First-principles data

Q: What does MACE-MPA-0 (machine-learned potential) give for TaTi5Rh2 [P-4m2]?
A: The lowest ω_opt(Γ) (< 0 if imaginary) is 86.98 1/cm.

Task: estimate the BEEF-vdW result for ZrTa3Si2 [Fmm2].
Answer: density of states within about 0.2 eV of the Fermi energy 0.598 states/eV per atom

Q: What does hybrid DFT (HSE06) give for Ga2S2Te [I4_1md] (+3% uniaxial deformation along [100], cell otherwise fixed)?
A: The calculated band gap E_g is 2.96 eV.

Task: estimate the DFT (r2SCAN) result for TlTeS [P1] (+2.25% biaxial strain in the (001) plane, other dimensions held) (remark: without LO-TO splitting).
Answer: top zone-centre optical mode 333 1/cm

Q: What does hybrid DFT (HSE06) give for rocksalt calcium oxide (sheared by +3% between the [110] and [001] axes)?
A: The calculated direct band gap is 5.625 eV.
Experiment gives unstrained CaO (Fm-3m) a smallest direct gap of 7.08 eV (assigned to Γ though others put the least direct gap at X, at an unstated temperature).

Task: estimate the BEEF-vdW result for RbCuTe [P6_3/mmc].
Answer: K_0 26 GPa

Q: What does DFT (PBEsol) give for pyrite palladium diselenide (under an applied pressure of 8 GPa)?
A: The longitudinal acoustic velocity (polycrystalline average) is 4.675 km s⁻¹, the isotropic aggregate V_S is 1.912 km s⁻¹ and the elastic Debye temperature θ_D is 245.4 K.

Q: What does DFT (PBEsol) give for Rb2AuBr [Cmcm] (remark: without LO-TO splitting)?
A: The top zone-centre optical mode is 110 1/cm.

Task: estimate the r²SCAN+SOC result for rosiaite-type manganese antimonate.
Answer: largest local magnetic moment (spin contribution) 4.591 Bohr magnetons and largest magnitude of the atomic orbital moment μ_L 0.001 Bohr magnetons
Experiment gives MnSb2O6 (P321) an ordered moment of 4.12 μB (for Mn, 6 K, neutron powder diffraction).

Q: What does MACE-MPA-0 (machine-learned potential) give for rutile GeO2 [P42/mnm] (+1.5% shear strain between [001] and [100]) (remark: without LO-TO splitting)?
A: The top zone-centre optical mode is 775 1/cm.
Experiment gives unstrained GeO2 (rutile, P42/mnm) a highest zone-centre phonon of 870 cm⁻¹ (single crystal, nonpolarized backscattering Raman).

Task: estimate the DFT (PBEsol) result for Ti3TaC2 [R-3m].
Answer: density of states within about 0.4 eV of the Fermi energy 0.659 states/eV per atom, Hill-averaged shear modulus G_H 52.74 GPa, VRH Young's modulus 143.5 GPa, C11 343.7 GPa, C12 107.0 GPa and C13 92.46 GPa

Q: What does AM05 give for Ta2InC [R3m]?
A: The density of states within about 0.2 eV of the Fermi energy is 0.395 states/eV per atom and the mean Fermi speed is 4.963 10⁵ m/s.

Task: estimate the PET-OMat-S (machine-learned potential) result for Ru3ZnGa2 [P4/mmm].
Answer: ΔE_f -0.12 eV/atom

Q: What does MS1 give for Mg3Y [Pm-3m]?
A: The density of states within about 0.2 eV of the Fermi energy is 0.755 states/eV per atom, the mean Fermi speed is 5.208 10⁵ m/s, the Drude plasma energy ħω_p averaged over directions is 5.035 eV and the direction-averaged ρλ is 11.75 10⁻¹⁶ Ω m².

Task: estimate the DFT (r2SCAN) result for CdHgZn2S4 [P-42m].
Answer: electron effective mass m* 0.14 mₑ

Q: What does hybrid DFT (HSE06) give for PdAuSn4 [P4/mmm]?
A: The ΔE_f is -0.25 eV/atom.

Q: What does DFT (r2SCAN) give for InCuHfSe3 [Cmcm] (remark: without LO-TO splitting)?
A: The top zone-centre optical mode is 213 1/cm.

Q: What does PET-MAD-S 1.6+D3(BJ) (machine-learned potential) give for ordered In0.5Al0.5P [P3m1] (+3% (0001) biaxial strain)?
A: The mean atomic volume is 23.8 Å³/atom.

Task: estimate the DFT (PBEsol) result for wurtzite gallium arsenide [P6_3mc] (biaxially strained by +3% in the (11-20) plane, cell otherwise fixed).
Answer: lowest ω_opt(Γ) (< 0 if imaginary) 58.03 1/cm

Q: What does DFT (PBEsol) give for BaSe3 [P-421m] (at 1.5 GPa)?
A: The calculated band gap E_g is 0.96 eV.
In experiments on BaSe3 (P-421m) at ambient pressure, the band gap is 1.6 eV (powder, optical absorption edge).

Q: What does r²SCAN+D4 give for Cs2LaBiTe4 [P2/m]?
A: The relative permittivity ε_r (electronic contribution, averaged over directions) is 7.146 and the n_avg (long-wavelength limit, mean over directions) is 2.673.

Task: estimate the PBEsol+D3(BJ) result for LaAgZnIn [F-43m].
Answer: density of states within about 0.2 eV of the Fermi energy 0.416 states/eV per atom and mean Fermi speed 7.646 10⁵ m/s

Q: What does MACE-MPA-0+D3(BJ) (machine-learned potential) give for PdF4 (palladium tetrafluoride) [Fdd2] (+0.8% (001) biaxial strain)?
A: The E_strained − E_unstrained is 0.420 meV/atom and the average in-plane stress (tensile positive) is 0.615 GPa.

Q: What does DFT (PBEsol) give for TaNO [C2/m]?
A: The mean atomic volume is 13.4 Å³/atom.
Experimentally, it has a volume of 13.51 Å³/atom (diffraction).